compound; space group; case; method; result; experimental value
LaPd6Sb4; P-6m2, No. 187; -; r2SCAN; net moment 0.00 μB per atom; -
CsPrTe3Zn; Cmcm, No. 63; -; r²SCAN+rVV10; "elongation of the equilibrium shape 1.13; flatness of the equilibrium shape 1.442; share of the equilibrium shape on its main form of face 38 %; mean surface energy of the equilibrium shape 0.36 J/m²; formation energy of a 5 nm particle -1.191 eV per atom; sphericity of the equilibrium shape 0.88"; -
NOZr6; R32, No. 155; Ni interstitial (Ni(i)); r2SCAN; "binding energy of one added Ni atom -0.72 eV; volume that one added Ni atom takes up 13.5 Å³; change of the cell's net moment with one Ni atom added 0.00 μB"; -
Ti3Pd4; Cmcm; interstitial C; r2SCAN; "binding energy of one added C atom 0.57 eV; volume that one added C atom takes up 6.5 Å³; change of the cell's net moment with one C atom added 0.58 μB"; -
Al2NbTi3; P-3m1, No. 164; -; r2SCAN; bulk modulus 130 GPa; -
Ca3GaN3; P63/m, No. 176; -; r²SCAN+rVV10; volume 15.8 Å³ per atom; -
S8Sb14Te13 (0001) surface; R-3, No. 148; -; r²SCAN+rVV10; ionization potential 5.05 eV; -
Mn2O6Sc; P-31m, No. 162; -; r2SCAN; net moment 0.56 μB per atom; -
Ga2O6Sr3; P21/c, No. 14; carriers: electrons; HSE06; "electron mass in HSE06, in the lightest direction 0.41 mₑ; electron mass in HSE06, in the heaviest direction 0.46 mₑ; assured density-of-states mass of the electrons in HSE06 0.43 mₑ; complexity factor of the electrons in HSE06 1; assured complexity factor of the electrons in HSE06 1; least vertical distance from the electrons' band to the next, near its edge, in HSE06 1.06 eV"; -
ordered Ba0.9375Sr0.0625Zr0.25Ti0.75O3; R3m, No. 160; -; HSE06; net moment 0.00 μB per atom; -
SiTa3; P42/n, No. 86; B interstitial (B(i)); r2SCAN; "binding energy of one added B atom -0.18 eV; volume that one added B atom takes up 6.1 Å³; change of the cell's net moment with one B atom added 0.00 μB"; -
Ga2P4SnZn; I-42m, No. 121; -; r²SCAN, of the electrons alone, at long wavelengths; "refractive index 3.156; birefringence 0.000"; -
pyrite-type SnO2; Pa-3; -; r²SCANh; theoretical band gap 2.57 eV; SnO2 (rutile, P42/mnm): band gap 3.8 eV (powder, UV-vis-NIR diffuse reflectance)
ScCuSi; P-62m; -; r2SCAN; net moment 0.00 μB per atom; -
Hg3S2Te; Cc, No. 9; -; derived from HSE06, and from the study of doping limits (r²SCAN+rVV10, against HSE06's band edges); span between the two doping limits 0.88 eV; -
TiTa2Se4; C2/m; -; r²SCAN+rVV10; "shear modulus 57 GPa; Young's modulus 143 GPa"; -